- hexagonal nickel(II) telluride: r²SCAN+rVV10 volume 18.0 A^3/atom; vs experiment: volume = 18.15 Å³/atom (diffraction)
- zirconium rhodium silicide Zr$_{4}$RhSi (space group #97), spin-orbit: if heavy: phonons alone in r²SCAN, at 300 K phonon-limited electrical resistivity at 300 K (r2SCAN, including any spin-orbit correction) 92.66 μΩ·cm, electron MFP at 300 K (r²SCAN, incl. SOC correction if any) 2.6 nm
- Cd$_{2}$MgSe$_{2}$S (space group #36), (100) face: r2SCAN valence band maximum below the vacuum level 6.49 eV
- InMg$_{2}$AsN$_{4}$ (space group #31): r2SCAN crystal density 4.79 g/cm3, energy above the convex hull of competing phases -12 meV/atom, atomisation energy per atom 4.01 eV/atom
- barium ruthenium oxide BaRuO$_{4}$ (space group #88): HSE06 theoretical band gap E$_{g}$ 2.29 eV
- lead tungsten oxide Pb$_{2}$WO$_{5}$ (space group #14): r²SCAN+rVV10 crystal density 8.36 g/cm3, energy above the convex hull of competing phases 24 meV/atom, atomisation energy per atom 5.49 eV/atom
- Ca2ZnGa3 (space group Cm): r2SCAN volume 20.8 A^3/atom
- La2MnTiO6 (space group P21/c): HSE06 ω$_{max}$(Γ) in HSE06 without LO-TO splitting 692 1/cm, HSE06 I$_{IR}$ of the most intense line 1268 km/mol per formula unit, volume-normalized sum of all IR mode intensities calculated with HSE06 93.05 km/mol per Å³, strongest IR line intensity normalized to the sum of all IR intensities, calculated with HSE06 11 %
- Pd$_{7}$Ag intermetallic (space group #225): r2SCAN crystal density 11.63 g/cm3, energy above the convex hull of competing phases 3 meV/atom, atomisation energy per atom 3.96 eV/atom, DOS at the Fermi level 1.14 per eV per atom
- scandium titanium nitride ScTi$_{2}$N$_{3}$ (space group #71): r2SCAN 300 K resistivity of 8-nm-wide square nanowires from r2SCAN, corrected for spin-orbit interaction where applicable 25.4 μΩ·cm, electron Drude lifetime τ$_{D}$ at T = 300 K from r2SCAN, with spin–orbit correction if any 6.9 fs, phonon contribution to the resistivity at 77 K from Ziman's formula with the r2SCAN functional and any spin-orbit coupling (SOC) correction 1.29 μΩ·cm, Drude plasma energy at the r2SCAN level, with any correction for the spin-orbit interaction 6.08 eV, r2SCAN phonon-limited temperature coefficient of resistivity α at 300 K with any correction for spin-orbit coupling 0.454 % per K, maximum-to-minimum directional resistivity ratio 1.30
- Mn$_{4}$RuGa$_{5}$ intermetallic (space group #123): r2SCAN crystal density 7.85 g/cm3, energy above the convex hull of competing phases 63 meV/atom, atomisation energy per atom 3.56 eV/atom, DOS at the Fermi level 0.45 per eV per atom
- ZnO (zinc oxide) (space group #186), temperature: 300, grain: 50: Boltzmann equation in PET-MAD, on a structure that the potential relaxed and DFT didn't ratio of coherences' conductivity κ$_{C}$ to total lattice thermal conductivity at 300 K (Boltzmann equation, machine-learned force field) 0.24 %, four-phonon scattering fraction for heat-carrying phonons at 300 K (BTE, MLIP) 15.1 %, MLIP-BTE mean free path Λ$_{50}$ at 50% thermal conductivity accumulation at 300 K 132.1 nm, a-axis lattice thermal conductivity at 300 K (BTE, machine-learned potential) 49.50 W/(m·K), MLIP-based phonon thermal conductivity in the b direction at 300 K from Boltzmann transport theory 49.50 W/(m·K), c-axis phonon thermal conductivity κ$_{ph}$ at T = 300 K (Boltzmann transport equation, MLFF) 63.03 W/(m·K); vs experiment: ZnO (wurtzite, P63mc): thermal conductivity = 60 W/(m K) (in the basal plane), thermal conductivity = 69 W/(m K) (along c)